{"formula": "Ga2Co2Ge", "sg": "#164", "xc": "phonons alone in r²SCAN, at 300 K", "electron λ_mfp (300 K, r2SCAN, any SOC correction applied) [nm]": 8.6, "ρ_ph(300 K) from r2SCAN with any SOC correction [uOhm cm]": 12.83}
{"formula": "V2Ca3O8", "sg": "#12", "xc": "r²SCAN+rVV10", "ΔH_f [eV per atom]": -3.12, "lab value": "V2Ca3O8 (R3c): formation enthalpy -3777.9 kJ/mol (298 K)"}
{"formula": "wurtzite ZnTe", "sg": "#186", "xc": "HSEsol", "remark": "without LO-TO splitting", "maximum zone-center phonon frequency (no LO-TO splitting) [cm^-1]": 184, "lab value": "ZnTe (zinc blende, F-43m): highest zone-centre phonon 177 cm⁻¹ (single crystal, 300 K, off-resonance Raman)"}
{"formula": "VO", "sg": "#59", "case": "temperature: 300, grain: 20, mass of: O, mass: 4.0", "xc": "Boltzmann equation in the hybrid HSE06, with O's mass set to 4", "remark": "without scattering by spins", "direction-averaged lattice thermal conductivity κ_lat at 300 K from the HSE06 phonon BTE with one element's atomic mass altered [W/mK]": 117.81, "largest principal value of the HSE06 BTE lattice thermal conductivity tensor at 300 K after mass substitution on one element [W/mK]": 146.51, "lattice thermal conductivity along the least conductive direction at 300 K (BTE, HSE06, atomic mass of one element changed) [W/mK]": 86.48, "lattice thermal conductivity anisotropy ratio κ_max/κ_min at 300 K (BTE, HSE06, one element's mass changed)": 1.69, "directionally averaged lattice thermal conductivity of the isotopically pure crystal at 300 K from the Boltzmann transport equation using HSE06, with an altered atomic mass for one element [W/mK]": 117.95, "κ_L along a at 300 K (HSE06 BTE, one element's mass changed) [W/mK]": 146.51}
{"formula": "Y2SrO2", "sg": "#139", "xc": "DFT-PBEsol", "density [g cm⁻³]": 3.66, "decomposition energy (negative if stable) [meV per atom]": 81, "DOS at the Fermi level [per eV per atom]": 0.65}
{"formula": "V3GeC", "sg": "Cmcm", "xc": "DFT-r2SCAN", "resistivity ρ at 300 K [uOhm cm]": 51.5}
{"formula": "Al2ZnGeN4", "sg": "#31", "case": "temperature: 900, bands: hse06, carriers: electrons, doping: 19", "xc": "phonons at Γ and the response to a field (r²SCAN)", "zero-frequency dielectric constant ε(0) given to AMSET": 8.9, "effective polar optical phonon energy ħω_po [meV]": 96}
{"formula": "Cd3HgSe4", "sg": "#215", "xc": "AMSET without the carriers' screening of phonons (r²SCAN's bands fitted to HSE06's, with spin-orbit coupling)", "AMSET-calculated electron mobility μ_e at 600 K [cm² V⁻¹ s⁻¹]": 191, "(S²σ)_max (n-type, T = 600 K, AMSET) [μW/(cm K²)]": 3.2, "n-type Seebeck coefficient S (10¹⁹ cm⁻³, 600 K, AMSET) [μV/K]": -117, "maximum n-type thermoelectric figure of merit at 600 K for an assumed κ_L": 0.16, "μ_e (AMSET, 600 K, second-best axis) [cm² V⁻¹ s⁻¹]": 191, "1/τ_POP (electrons, pure crystal, 600 K) [per ps]": 87.3}
{"formula": "PbSiO3", "sg": "P2/c", "xc": "r²SCAN0", "ΔH_f [eV per atom]": -2.40, "lab value": "formation enthalpy -273.83 kcal/mol (alamosite)"}
{"formula": "MgIn2N2", "sg": "R-3m", "case": "temperature: 300, mass of: Mg, mass: 6.0", "xc": "Boltzmann equation in r²SCAN, with Mg's mass set to 6", "off-diagonal share of the phonon thermal conductivity at 300 K from r2SCAN Boltzmann transport with one atomic species assigned a different mass [%]": 1.42, "four-phonon scattering fraction for heat-carrying modes at 300 K from the Boltzmann transport equation with r2SCAN and an altered atomic mass for one element [%]": 8.0, "mean free path Λ_50 at which the normalized cumulative κ_lat reaches 0.5 (r²SCAN BTE, one element's mass modified, T = 300 K) [nm]": 36.5, "a-axis lattice thermal conductivity κ_lat at 300 K with mass substitution on one element (r2SCAN, phonon BTE) [W/mK]": 15.24, "b-direction κ_ph at 300 K from the Peierls–Boltzmann equation at the r²SCAN level, with one element assigned a different atomic mass [W/mK]": 15.24, "phonon thermal conductivity in the c direction at 300 K from the BTE with r2SCAN force constants and one element assigned a different mass [W/mK]": 10.93}
{"formula": "Ho2PoS2", "sg": "#71", "xc": "DFT-HSE06", "remark": "4f levels left out", "calculated VBM–CBM gap [eV]": 2.29}
{"formula": "SnHgCuAgS4", "sg": "#82", "case": "temperature: 300", "xc": "Boltzmann equation in the hybrid HSE06", "mean phonon thermal conductivity at 300 K from Boltzmann transport with the HSE06 hybrid functional [W/mK]": 1.45, "HSE06-BTE phonon thermal conductivity at 300 K, minimised over all directions [W/mK]": 1.28, "ratio of maximum to minimum directional lattice thermal conductivity at 300 K from the Boltzmann transport equation with HSE06": 1.19, "average phonon linewidth as a percentage of frequency at 300 K from a BTE calculation at the HSE06 level [%]": 3.80, "relative weight of the Wigner coherence term in κ_lat at 300 K (BTE with the HSE06 hybrid functional) [%]": 7.45}
{"formula": "InAs3Se6", "sg": "#11", "xc": "r²SCAN+rVV10", "ΔH_f [eV per atom]": -0.25}
{"formula": "Sn6LaSr", "sg": "#166", "xc": "G0W0 from r²SCAN", "hot-electron lifetime at 2 eV (G0W0) [fs]": 14.0, "electron IMFP at 2 eV (G0W0) [nm]": 1.9, "electron IMFP at 5 eV (G0W0) [nm]": 0.6, "inelastic lifetime τ of 2 eV holes in the G0W0 approximation [fs]": 7.9, "inelastic mean free path (IMFP) of 2 eV holes from G₀W₀ [nm]": 4.1}
{"formula": "Al2PbO4(100) slab", "sg": "#40", "xc": "DFT-r2SCAN", "E_surf [J m-2]": 1.06}
{"formula": "Ga3BO6", "sg": "#62", "xc": "DFT-r2SCAN", "magnetization M [μB/atom]": 0.00}
{"formula": "Bi4Sc5Te", "sg": "#87", "xc": "DFT-r2SCAN", "bandwidth of hyperbolic dispersion [eV]": 0.00, "chroma √(a*² + b*²)": 1, "CIELAB L*": 72, "a* (CIE 1976 L*a*b*)": 0.00, "CIE 1976 colour parameter b*": -1, "minimum plasma energy over polarizations [eV]": 3.05}
{"formula": "GaCu2Ba", "sg": "#194", "xc": "DFT-r2SCAN", "density [g cm⁻³]": 6.17, "decomposition energy (negative if stable) [meV per atom]": 4, "E_coh [eV per atom]": 3.42, "DOS at the Fermi level [per eV per atom]": 0.48}
{"formula": "m-TaS3", "xc": "r²SCAN+rVV10", "density [g cm⁻³]": 6.14, "decomposition energy (negative if stable) [meV per atom]": -58, "E_coh [eV per atom]": 5.36, "DOS at the Fermi level [per eV per atom]": 0.10, "lab value": "density 6.2 g/cm³ (monoclinic, X-ray diffraction)"}
{"formula": "BaCu2Te2", "sg": "Pnma", "case": "temperature: 300", "xc": "Boltzmann equation in PET-MAD, on a structure that the potential relaxed and DFT didn't", "κ_C/(κ_P + κ_C) at 300 K (phonon BTE, ML potential) [%]": 26.86, "Γ_4ph/Γ_total of heat-carrying modes (300 K, BTE, ML potential) [%]": 16.9, "phonon mean free path at 50% cumulative lattice thermal conductivity at 300 K (BTE, machine-learning potential) [nm]": 9.0, "κ_ph(300 K) along a from Boltzmann transport with a machine-learned force field [W/mK]": 0.64, "lattice thermal conductivity along the b axis at 300 K from the Boltzmann transport equation with a machine-learning potential [W/mK]": 0.80, "c-axis lattice thermal conductivity at 300 K from the Boltzmann transport equation with a machine-learned potential [W/mK]": 0.52, "lab value": "thermal conductivity 0.9 W/(m K) (α-BaCu2S2 type, 298 K, without added Cu), thermal conductivity 0.61 W/(m K) (polycrystal, 324 K, less the electrons' part)"}
{"formula": "SrPt2As2", "sg": "P21/c", "case": "(302) surface", "xc": "r²SCAN+rVV10", "E_surf [J m-2]": 0.90}
{"formula": "xenotime-type ScAsO4", "xc": "r²SCAN's harmonic phonons, and in part a learned potential's expansion of a structure that it relaxed and DFT didn't", "band gap shift due to zero-point motion, with phonons from r2SCAN [meV]": -642, "vibrational correction to the static bandgap at 300 K from r2SCAN lattice dynamics [meV]": -787, "slope of E_g(T) near 300 K with phonons from r2SCAN [meV/K]": -0.972}
{"formula": "Co7Fe9", "sg": "#221", "xc": "DFT-r2SCAN", "ΔH_f [eV per atom]": -0.21}
{"formula": "Tc5Si3", "sg": "I4/mcm", "case": "(110) surface", "xc": "DFT-r2SCAN", "E_surf [J m-2]": 2.32}
{"formula": "LaCu2In2", "sg": "C2/m", "xc": "DFT-PBEsol", "magnetization M [μB/atom]": 0.00}
{"formula": "ZnHgCa2S4", "sg": "#82", "xc": "DFT-r2SCAN", "volume [Å^3/atom]": 26.4}
{"formula": "AuK5I4", "sg": "#139", "case": "temperature: 300, bands: hse06, doping: 19", "xc": "r²SCAN's bands fitted to HSE06's (with spin-orbit coupling)", "HSE06+SOC band gap of the bands used (negative for band overlap) [eV]": 3.47}
{"formula": "Al3CoLu2", "sg": "#194", "xc": "DFT-r2SCAN", "volume [Å^3/atom]": 17.7}
{"formula": "TaCu2RbSe4", "sg": "#40", "xc": "DFT-r2SCAN", "magnetization M [μB/atom]": 0.00}
{"formula": "In2GeS", "sg": "P-4m2", "case": "(112) surface", "xc": "r²SCAN+rVV10", "E_surf [J m-2]": 0.58}
{"formula": "ZnCuKTe2", "sg": "#119", "xc": "DFT-HSE06", "calculated minimum direct band gap [eV]": 1.87, "density [g cm⁻³]": 5.04, "decomposition energy (negative if stable) [meV per atom]": 17, "lab value": "ZnCuKTe2 (tetragonal, I4/mmm): density 5.172 g/cm³ (X-ray density)"}
{"formula": "NbPt6Ga", "sg": "Fm-3m", "xc": "DFT-r2SCAN", "ΔH_f [eV per atom]": -0.55}